According to r²SCAN, VCrNi4Be2 (space group P4/mmm) has a magnetization M of 0.20 μ_B/atom. Experimentally, TaSe2 (P63/mmc) has a volume of 21.58 Å³/atom (diffraction). At the r2SCAN+rVV10 level, 2Ha-TaSe2 shows an average volume per atom of 22.3 Å³/atom. According to r2SCAN+U, KDy2NiO5 (space group C2/m) has an E_form of -2.77 eV per atom. According to r²SCAN, CaAlSiN3 (space group Cc) has an E_form of -1.53 eV per atom. According to r²SCAN, Mn2BiSb (space group P-6m2) has a r2SCAN-calculated anisotropy field Ba of 6.4 T, a r²SCAN magnetic hardness parameter of 1.80, a theoretical maximum energy product (r2SCAN) of 190 kJ/m³ and a magnetisation μ_0M computed with the r²SCAN functional of 0.98 T. According to HSEsol, TlCaI3 (space group Imma) has a calculated direct gap Eg^dir of 3.96 eV, a density of 5.01 g/cm3 and an E_compound − E_competing phases of 43 meV/atom. At the GGA-PBE level, GdB3O6 (space group C2/c) shows a density of 4.67 g/cm3, an E_compound − E_competing phases of -4 meV/atom and an atomisation energy per atom of 6.84 eV per atom. According to GW (G₀W₀@r2SCAN), PtI3Cl (space group Cc) (start: r²SCAN) has a calculated bandgap of 1.42 eV. In experiments on KSCN (Pbcm), the volume is 20.93 Å³/atom (diffraction). At the r²SCAN level, KSCN (space group Pbcm) shows an average volume per atom of 21.0 Å³/atom. According to r²SCAN, Ir2VGa (space group Fm-3m) has a G of 61.7 GPa. At the r²SCAN level, rock-salt LaAs shows a calculated direct gap Eg^dir of 0.41 eV. At the r²SCAN level, Y2Au5In (space group R-3m) shows a magnetization M of 0.00 μ_B/atom. At the r²SCAN level, CsNa2FeAs2 (space group C2/m) shows an average volume per atom of 28.0 Å³/atom. At the r²SCAN level, Li2CaAs2 (space group I4/mmm) shows an E_form of -0.94 eV per atom. According to r2SCAN+rVV10, CuMnF4 (space group P-1) has a magnetization M of 0.00 μ_B/atom. According to r²SCAN, Eu2Hf2O7 (space group P-4m2) has an average volume per atom of 13.7 Å³/atom.